DFT results

Within DFT (LDA), Nb4AsP3 (C2, No. 5) (+4.5% shear deformation between [001] and [010]) is found to have a calculated band gap of 0.00 eV.
scandium aluminate (R3m, No. 160) was studied in rigid-ion Morse (force field), where its volume equals 10.3 Å³ per atom. Measurements on ScAlO3 (Pnma) find a volume of 9.30 Å³/atom (293 K, diffraction).
Li2Cr3TeO8 (R-3m, No. 166) (biaxially strained by +2.25% in the (10-10) plane) was studied in DFT-PBE, where its largest spin moment on one atom equals 2.948 μB.
Within RPBE, PtGaAl (R-3m, No. 166) (remark: doubtful: it includes the strain energy of another functional's geometry) is found to have an energy of formation of -0.66 eV per atom.
K2TaNbO6 (R3m, No. 160) (biaxially strained by +3% in the (0001) plane) was studied in RPBE, where its calculated band gap equals 2.56 eV. In the lab, unstrained KTa0.5Nb0.5O3 (alloy) shows a band gap of 3.6 eV.
Pb2HfRuO6 (P4/mmm, No. 123) (at 3 GPa) was studied in DFT-PBE, where its volume equals 13.3 Å³ per atom.
CdHgSSe (Pmm2, No. 25) (biaxially strained by +1.2% in the (001) plane) was studied in Stillinger-Weber (force field), where its volume equals 26.7 Å³ per atom.
Within PBE+U, Ba5Fe2RuO10 (I4/mmm, No. 139) is found to have a lattice constant a of 5.587 Å and a lattice constant c of 19.11 Å.
Within PET-OMAD-S+D3(BJ) (machine-learned potential), WMoS4 (P-6m2, No. 187) (biaxially strained by +3% in the (0001) plane) is found to have a volume of 17.2 Å³ per atom.
LaYGa2O6 (P4/mmm) (at 3 GPa) was studied in DFT-PBE, where its lattice constant a equals 5.457 Å, its lattice constant c equals 3.850 Å, its density equals 6.711 g/cm³, its mean distance to the nearest neighbour equals 2.084 Å, its shortest distance from Ga to its first shell of neighbours equals 1.925 Å and its longest distance from Ga to its first shell of neighbours equals 1.930 Å.
RuCo2NiSi8 (Pmmm, No. 47) was studied in PET-OMat-S (machine-learned potential), where its volume equals 13.6 Å³ per atom.
Within EAM (force field), AgCuAl3 (Cm) (remark: doubtful: it relaxed to a cell whose proportions differ from the given one's by over 8%) is found to have a volume of 15.8 Å³ per atom.
Within DFT (LDA), CsCl-type TiRu (remark: without LO-TO splitting) is found to have a top optical phonon of 233 cm⁻¹.
Within rev-vdW-DF2, WReSe4 (P-6m2, No. 187) (in the unit cell of WReS4) is found to have a density of states within about 0.2 eV of the Fermi level of 0.462 states/eV per atom.
selenium monosulfide (C2, No. 5) (ordering with C2 symmetry, 33% of pairs unlike) was studied in PBEsol+D3, where its energy of formation equals -0.05 eV per atom.
B2 RuAl (Pm-3m) was studied in LAK, where its density of states within about 0.2 eV of the Fermi level equals 0.786 states/eV per atom and its mean Fermi velocity equals 5.637 10⁵ m/s.